Calculated properties

Compound  Symmetry  Theory  E$_{form}$ [eV/atom]  observed
gamma-CuTi-type AgZr  -  DFT (PBE)  -0.14  -
C12A7  I$\bar{4}$, no. 82  vdW-DF-cx  -3.13  Ca12Al14O33 (I-43d): formation enthalpy = -19414 kJ/mol (298 K)
barium titanium germanate  Cmm2, no. 35  revPBE+D3  -2.43  -
Co$_2$FeGa  Fm$\bar{3}$m, no. 225  PBE+D3  -0.26  formation enthalpy = -103 kJ/mol (give or take 0.027, at 298 K, by direct synthesis calorimetry)